* TaYN2O (Pmc21), Lu substitutional on Y (Lu_Y) (next to 6 N and 2 O), 1-in-8 replacement: HSE06 calculated largest Eg near the Fermi energy 2.436 eV, calculated gap between the highest occupied and lowest unoccupied levels 2.436 eV [measured: undoped TaYN2O (alloy, Pnma): band gap = 2.1 eV (diffuse reflectance)]
* Li2HCl (R-3m), (11-20) slab, slab thickness = 5.0 Å: PBEsol E_surf 0.42 J/m²